Simulation summary

DFT-PBE gives Ca2Ag3Ga3 [Pm] (-3% biaxial strain in the (010) plane) a lattice parameter along the a axis of 5.760 Å, a lattice constant b of 4.594 Å, a cell length c of 6.892 Å, a density of 6.135 g cm⁻³, a nearest-neighbor distance averaged over all atoms of 2.823 Å and a smallest first-neighbour distance of calcium of 3.055 Å.
DFT-PBEsol gives TiTaMo$_{2}$ [No. 44] (+1% isotropic strain within the (100) plane) a lattice parameter along the a axis of 3.131 Å, a lattice constant b of 4.483 Å, a cell length c of 9.182 Å, a density of 10.84 g cm⁻³, a nearest-neighbor distance averaged over all atoms of 2.700 Å and a smallest first-neighbour distance of molybdenum of 2.662 Å.
Experimentally, unstrained ZnSe (wurtzite, P63mc) has a = 3.996 Å (298 K) and a density of 5.26 g/cm³ (300 K). DFT-PBEsol predicts that wurtzite ZnSe (-0.75% isotropic strain within the (0001) plane) has a lattice parameter along the a axis of 3.950 Å, a cell length c of 6.571 Å, a density of 5.401 g cm⁻³, a nearest-neighbor distance averaged over all atoms of 2.431 Å, a smallest first-neighbour distance of zinc of 2.431 Å and a maximum first-shell bond length around zinc of 2.443 Å.
DFT-r2SCAN predicts that W$_{3}$Ge$_{2}$Si$_{4}$ [No. 42] has a lattice parameter along the a axis of 4.597 Å, a lattice constant b of 13.80 Å, a cell length c of 7.926 Å, a density of 10.69 g cm⁻³, a nearest-neighbor distance averaged over all atoms of 2.601 Å and a smallest first-neighbour distance of silicon of 2.583 Å.
DFT-PBE gives LaMnCu$_{5}$ [No. 62] a lattice parameter along the a axis of 8.244 Å, a lattice constant b of 5.176 Å and a cell length c of 10.39 Å.
DFT-PBE predicts that MnPd$_{2}$Bi [No. 51] has a lattice parameter along the a axis of 9.377 Å, a lattice constant b of 5.999 Å and a cell length c of 5.127 Å.
DFT-PBEsol gives KLaHfSnO$_{6}$ [No. 99] (+3.6% isotropic strain within the (001) plane) a lattice parameter along the a axis of 4.210 Å, a cell length c of 8.019 Å, a density of 6.672 g cm⁻³, a nearest-neighbor distance averaged over all atoms of 2.218 Å, a smallest first-neighbour distance of oxygen of 1.994 Å and a maximum first-shell bond length around oxygen of 2.128 Å.
Experiment gives GeSb2Te4 (stable, layered, R-3m) at ambient pressure a density of 6.467 g/cm³ (calculated from lattice parameters). DFT-PBEsol gives GeSb$_{2}$Te$_{4}$ [No. 119] (P = 2 GPa) a lattice parameter along the a axis of 5.947 Å, a cell length c of 11.69 Å, a density of 6.641 g cm⁻³ and a nearest-neighbor distance averaged over all atoms of 2.927 Å.
DFT-PBE predicts that Mg2SSe [P-4m2] (+3.6% biaxial strain in the (001) plane) has a lattice parameter along the a axis of 4.281 Å, a cell length c of 5.521 Å, a density of 2.620 g cm⁻³, a nearest-neighbor distance averaged over all atoms of 2.525 Å, a smallest first-neighbour distance of selenium of 2.592 Å and a maximum first-shell bond length around selenium of 2.592 Å.
DFT-PBEsol gives CuNi3 [Pm-3m] (at 4 GPa) a lattice parameter along the a axis of 3.465 Å, a density of 9.566 g cm⁻³, a nearest-neighbor distance averaged over all atoms of 2.450 Å, a smallest first-neighbour distance of nickel of 2.450 Å, a maximum first-shell bond length around nickel of 2.450 Å and a relative change in volume ΔV/V$_{0}$ of -1.792 %.
DFT-PBEsol predicts that GaBNSb [No. 160] (P = 6 GPa) has a lattice parameter along the a axis of 3.405 Å, a cell length c of 17.08 Å, a density of 6.282 g cm⁻³, a nearest-neighbor distance averaged over all atoms of 1.829 Å, a smallest first-neighbour distance of nitrogen of 1.534 Å and a maximum first-shell bond length around nitrogen of 1.534 Å.
DFT-PBE gives SiWO$_{5}$ [No. 107] a lattice parameter along the a axis of 4.952 Å, a cell length c of 8.609 Å, a density of 4.592 g cm⁻³, a nearest-neighbor distance averaged over all atoms of 1.728 Å, a smallest first-neighbour distance of silicon of 1.699 Å and a maximum first-shell bond length around silicon of 1.721 Å.
DFT-PBE gives a freestanding sheet of WTe$_{2}$ a lattice parameter along the a axis of 3.492 Å, a lattice constant b of 6.310 Å, a nearest-neighbor distance averaged over all atoms of 2.756 Å and a separation of the outermost nuclei along the surface normal of 4.181 Å.
DFT-PBE predicts that Er$_{6}$Mn$_{23}$C [No. 225] has a lattice parameter along the a axis of 11.99 Å.
DFT-PBE gives BaCo$_{4}$P$_{12}$ [No. 204] a lattice parameter along the a axis of 7.874 Å.
Experimentally, CoGe (C2/m) has a = 11.65, b = 3.807, c = 4.945 Å (on the paper's own axes). Experimentally, unstrained CoGe (Ni3Sn4 type, C2/m) has a density of 8.24 g/cm³ (pycnometric). DFT-PBE predicts that monoclinic CoGe [C2/m] (+3% biaxial strain in the (001) plane) has a lattice parameter along the a axis of 12.09 Å, a lattice constant b of 3.874 Å, a cell length c of 4.853 Å, a density of 7.809 g cm⁻³, a nearest-neighbor distance averaged over all atoms of 2.419 Å and a smallest first-neighbour distance of germanium of 2.414 Å.
PBE+U predicts that Sr$_{5}$NiCr$_{4}$O$_{14}$ [No. 12] has a lattice parameter along the a axis of 9.811 Å, a lattice constant b of 5.614 Å, a cell length c of 11.75 Å and a ∠(a, c) of the conventional cell of 90.10 deg.
DFT-PBE gives ZrTa2Si2Ge [Cmmm] (at 15 GPa) a lattice parameter along the a axis of 3.600 Å, a lattice constant b of 4.574 Å, a cell length c of 11.34 Å, a density of 10.35 g cm⁻³, a nearest-neighbor distance averaged over all atoms of 2.581 Å and a mean distance d$_{avg}$ of the 12 nearest atoms from the Ta site of 2.819 Å.
DFT-PBEsol gives TiTaO4 [Cmmm] a lattice parameter along the a axis of 6.619 Å, a lattice constant b of 6.748 Å, a cell length c of 2.984 Å, a density of 7.298 g cm⁻³, a nearest-neighbor distance averaged over all atoms of 1.997 Å and a smallest first-neighbour distance of titanium of 1.988 Å.
r2SCAN+D3(BJ) predicts that W$_{3}$NbS$_{4}$Te$_{4}$ [No. 6] (-2.4% isotropic strain within the (010) plane) has a lattice parameter along the a axis of 5.984 Å, a lattice constant b of 3.334 Å, a cell length c of 13.04 Å, a density of 8.188 g cm⁻³, a nearest-neighbor distance averaged over all atoms of 2.530 Å and a smallest first-neighbour distance of niobium of 2.412 Å.
DFT-PBEsol gives NaLiGe2Ta2O10 [C2] (at 4 GPa) a lattice parameter along the a axis of 6.409 Å, a lattice constant b of 8.914 Å, a cell length c of 7.273 Å, a density of 6.086 g cm⁻³, a nearest-neighbor distance averaged over all atoms of 1.844 Å and a smallest first-neighbour distance of tantalum of 1.938 Å.
DFT-PBE gives AuAg2In [P3m1] a lattice parameter along the a axis of 3.086 Å, a cell length c of 9.429 Å, a density of 11.26 g cm⁻³, a nearest-neighbor distance averaged over all atoms of 2.922 Å, a smallest first-neighbour distance of indium of 2.981 Å and a maximum first-shell bond length around indium of 3.086 Å.
As measured, unstrained Si3N4 (β, hexagonal, P63/m) has a density of 3.19 g/cm³ (theoretical density). DFT-PBE predicts that willemite-II Si$_{3}$N$_{4}$ (-0.5% isotropic strain within the (111) plane) has a lattice parameter along the a axis of 6.471 Å, a density of 3.439 g cm⁻³, a nearest-neighbor distance averaged over all atoms of 1.750 Å, a smallest first-neighbour distance of nitrogen of 1.749 Å, a maximum first-shell bond length around nitrogen of 1.754 Å and an ε$_{⊥}$ (normal to the (111) plane) of 0.214 %.
DFT-PBEsol gives PtPdNi$_{2}$Si$_{4}$ [No. 6] a lattice parameter along the a axis of 5.339 Å, a lattice constant b of 3.462 Å, a cell length c of 5.777 Å, a density of 8.260 g cm⁻³, a nearest-neighbor distance averaged over all atoms of 2.339 Å and a ∠(a, c) of the conventional cell of 90.03 deg.